Simulation summary

Q: What does PBE give for Cs2RbTaO8 [I-42m] (+3% biaxial strain in the (001) plane)?
A: The calculated band gap is 3.62 eV.

Task: estimate the r2SCAN result for Zr3N [#167] (-2.25% biaxial strain in the (0001) plane, other dimensions held).
Answer: calculated band gap 0.00 eV

Task: estimate the r2SCAN result for a free-standing 2D crystal of TaWS2Se2.
Answer: calculated band gap 0.00 eV

Q: What does PBE+D3(BJ) give for MoTe4Br [P-1] (at 4 GPa)?
A: The calculated band gap is 0.31 eV.

Experiment gives unstrained ZnSe (sphalerite, F-43m) a band gap of 2.58 eV (at Γ).
Task: estimate the HSE06@PBE result for zinc-blende ZnSe [F-43m] (-2.4% uniaxial strain along [110]).
Answer: calculated band gap 2.29 eV

Task: estimate the PBEsol result for ordered In0.5Ga0.5P0.5As0.5 [#6] (+1.5% biaxial strain in the (100) plane) (remark: doubtful: the gap is so narrow that the bands may be crossed or inverted).
Answer: calculated band gap 0.13 eV

Task: estimate the HSE06 result for ordered Cd0.5Zn0.5S [#156] (+3% biaxial strain in the (0001) plane).
Answer: calculated band gap 2.54 eV

Q: What does PBEsol give for ordered TiTa0.5Nb0.5B4 [#47] (+3% biaxial strain in the (100) plane, other dimensions held)?
A: The calculated band gap is 0.00 eV.

Q: What does PBEsol give for Zr3Cu2Zn [#227] (at 3 GPa)?
A: The calculated band gap is 0.00 eV.

Q: What does SCAN give for InAlO3 [R3c] (on the lattice of BiAlO3)?
A: The calculated band gap is 2.48 eV.

Task: estimate the PBE0@PBE result for ordered Cd0.25Mg0.75O [#8].
Answer: calculated band gap 3.95 eV

Task: estimate the HSE06@PBE result for BaCdOS [#160] (on the lattice of BaSrOS).
Answer: calculated band gap 2.41 eV

Task: estimate the HSE06 result for Hf2GeSiO8 [I-4m2] (on the lattice of Hf2SnSiO8).
Answer: calculated band gap 6.09 eV

Task: estimate the HSE06 result for ordered Cd0.8Hg0.2Se [#119] (+2% biaxial strain in the (100) plane).
Answer: calculated band gap 0.96 eV

When CdTe (P63mc) is measured, the band gap is 1.47 eV (film, UV-Vis absorption).
Task: estimate the PBE result for wurtzite cadmium telluride [#186] (+1.6% biaxial strain in the (0001) plane, other dimensions held).
Answer: calculated band gap 0.75 eV

Q: What does HSE06@PBE give for In6Ga6TeS2Se9 [#157] (+2.4% biaxial strain in the (0001) plane)?
A: The calculated band gap is 0.71 eV.